First-principles data

| crystal | space group | case | theory | remark | result | experiment |
|---|---|---|---|---|---|---|
| cubic K2TeBr6 | - | - | DFT (r2SCAN) | - | hole eff. mass (directional harmonic avg.) 1.496 m0 | - |
| BaCu2O2 | I41/amd | under uniaxial strain of +1% in the [001] direction | hybrid DFT (HSE06) | - | atomic volume 16.7 Å3/atom | unstrained BaCu2O2 (I41/amd): volume = 16.48 Å³/atom (diffraction) |
| C3H7NO2Se | P212121 | - | HSE12s | doubtful | hole eff. mass (directional harmonic avg.) 6.636 m0 | - |
| Mn2InTaO6 | R3 | - | HISS | - | calculated E_g 4.87 eV | - |
| wurtzite CdTe | P63mc | - | DFT (LDA) | - | atomic volume 33.5 Å3/atom | CdTe (F-43m): volume = 34.01 Å³/atom (diffraction) |
| Cr2W5 | C2/m | -2.4% biaxial strain in the (010) plane | PBEsol+DMFT | - | calculated E_g 0.00 eV | - |
| NiSbSe4 | C2/m | under an applied pressure of 0.5 GPa | rVV10 | - | atomic volume 23.0 Å3/atom | - |
| LaAgZn2 | Fm-3m | - | DFT (r2SCAN) | - | electronic DOS in a window of about ±0.2 eV centered on the Fermi energy 0.414 states/eV per atom; mean Fermi speed 4.934 10⁵ m/s; polycrystalline shear modulus in the Voigt-Reuss-Hill approximation 13.82 GPa; polycrystalline Young's modulus (Hill) 38.82 GPa; stiffness matrix element C11 93.38 GPa; stiffness matrix element C12 54.78 GPa | - |
| CdAs2 | I4122 | +2% biaxial strain in the (110) plane | mBEEF | - | atomic volume 26.5 Å3/atom | - |
| In2Al2PSb3 | P-4m2 | - | N12 | - | electron effective mass 0.06 m0 | - |
| C4H5N3O2 | P1 | +1.5% uniaxial strain along [100] | r²SCAN+rVV10 | - | calculated E_g 2.32 eV | - |
| Hf5MoCo4 | P4/mmm | +1.5% shear strain between [100] and [001] | r²SCAN+rVV10 | - | electronic DOS in a window of about ±0.2 eV centered on the Fermi energy 0.572 states/eV per atom; degree of spin polarisation around E_F 31.41 %; maximum site-projected spin moment 1.412 μ_B | - |
| FeAuSb4 | P2/m | (001) in-plane biaxial strain of +3%, no out-of-plane cell relaxation | WC | - | calculated E_g 0.00 eV | - |
| C28H14S2 | P-1 | - | DD-RSH-CAM | - | calculated E_g 2.94 eV | - |
| Pd2Ni | P-3m1 | - | RPA@PBEsol | doubtful: it includes the strain energy of another functional's geometry | ΔE_f -0.01 eV per atom | - |
| GdHO2 | P21/m | - | DFT (PBEsol) | - | maximum site-projected spin moment 6.792 μ_B | - |